DFT results

Q: What does r²SCAN+SOC give for tetragonal Cu2GeSb2SiZr2 in #115?
A: The average volume per atom is 18.5 Å³ per atom.

Task: estimate the PBEsol result for trigonal HgMgS3Zn in #156.
Answer: average volume per atom 22.3 Å³ per atom

Q: What does PBEsol give for Mg4Pb in P-3m1?
A: The electronic DOS in a window of about ±0.2 eV centered on the Fermi energy is 0.386 states/eV per atom.

Task: estimate the mBEEF result for hcp Ta in P63/mmc.
Answer: average volume per atom 17.8 Å³ per atom
Experimentally, Ta (P-421m) has a volume of 18.44 Å³/atom (295 K, diffraction).

Q: What does PBEsol give for tetragonal FeLu4Zn3 in #123?
A: The lowest Γ-point phonon frequency excluding acoustic modes (imaginary reported as negative) is 48.53 cm-1.

Task: estimate the rev-vdW-DF2 result for MgAu2SiSe4 in I-42m.
Answer: theoretical E_gap 0.00 eV

Task: estimate the PBEsol result for hexagonal Sn2Ta in #180.
Answer: electronic DOS in a window of about ±0.2 eV centered on the Fermi energy 0.504 states/eV per atom, modulus of rigidity (Hill average) 75.25 GPa, Young's modulus (Voigt–Reuss–Hill average) 189.0 GPa, energy relative to the Fddd phase 100.6 meV per atom, Poisson's ratio (Voigt–Reuss–Hill average) 0.256 and speed of sound (longitudinal, polycrystalline) 4.473 km/s

Task: estimate the r2SCAN result for tetragonal Ag3HfTi in #99 (remark: doubtful: it includes the strain energy of another functional's geometry).
Answer: formation enthalpy -0.01 eV per atom

Q: What does r²SCAN+D3(BJ) give for L12 Ir3Ta in #221?
A: The electronic DOS in a window of about ±0.2 eV centered on the Fermi energy is 0.311 states/eV per atom and the mean Fermi velocity ⟨vF⟩ is 6.677 10⁵ m/s.

Task: estimate the PBEsol+DMFT result for tetragonal N4NbV2Zr in #123.
Answer: largest lasting magnetic moment of any d shell in the paramagnetic regime 2.326 μB and maximum instantaneous local moment of a d shell 2.631 μB

Q: What does HSE06 give for tetragonal Co2Lu3Zn in #123?
A: The electronic DOS in a window of about ±0.2 eV centered on the Fermi energy is 0.490 states/eV per atom, the degree of spin polarisation around EF is 11.40 % and the maximum atom-resolved spin moment is 1.608 μB.

Task: estimate the B3PW91 result for rhombohedral CuScSeTe in #160 (-3% uniaxial strain along [11-20]).
Answer: theoretical direct gap Eg,dir 1.800 eV

Task: estimate the HSE06 result for RhRu6Pt in P-6m2 (remark: without LO-TO splitting).
Answer: highest Γ-point phonon frequency 234 cm-1

Q: What does r²SCAN+SOC give for orthorhombic CaInSn4 in #71?
A: The electronic DOS in a window of about ±0.2 eV centered on the Fermi energy is 0.435 states/eV per atom.

Task: estimate the LDA result for Ni3Rh3Al2 in Pmmm (on the lattice of Pt3Rh3Al2).
Answer: electronic DOS in a window of about ±0.2 eV centered on the Fermi energy 1.300 states/eV per atom and maximum atom-resolved spin moment 0.000 μB

Task: estimate the revTPSS result for monoclinic HfSe4W in #10 (remark: doubtful: it includes the strain energy of another functional's geometry).
Answer: formation enthalpy -0.77 eV per atom